Experiment gives unstrained CdAg (Pm-3m) a volume of 18.46 Å³/atom (diffraction). CdAg [Pm-3m, cubic] (+1.5% biaxial strain parallel to (001)) was studied in WC, where its average volume per atom equals 18.2 Å3/atom.